Computed values

When Al₂InN₃ [Immm, #71] (lattice fixed to that of Sc₂InN₃) is calculated with HSE03, the theoretical VBM–CBM gap is 1.98 eV.

When S₄SnTi [P3m1, #156] is calculated with PBE (remark: doubtful: it includes the strain energy of another functional's geometry), the ΔHf is -0.78 eV atom⁻¹.

When ordered Zr₀.₂₅Ti₀.₇₅Si₀.₅Ge₀.₅ [Pm, #6] ((010) plane strained biaxially by +1.6%, remaining dimensions unchanged) is calculated with MACE-MPA-0 (machine-learned potential), the E(ε) − E(0) is 8.352 meV atom⁻¹ and the ⟨σ∥⟩ (tension positive) is 4.947 GPa.

When marcasite-type RuSb₂ is calculated with LDA (VWN), the theoretical VBM–CBM gap is 0.00 eV. In the lab, it shows a band gap of 0.29 eV (marcasite, single crystal, electrical resistivity).

When ordered Mg₀.₅Zn₀.₅O [Cm, #8] is calculated with WC, the mean atomic volume is 12.0 A^3/atom.

We ran PET-OMAD-S (machine-learned potential) on C₂Hf₃N₂V [R3m, #160] and found that its mean atomic volume is 11.0 A^3/atom.

We ran PBEsol on ordered Ta₀.₅Nb₀.₅ [Pm-3m, #221] and found that its compression modulus is 198 GPa.

When Sr6GeN2S [P4/mmm] is calculated with PBEsol, the C44 is 25.56 GPa.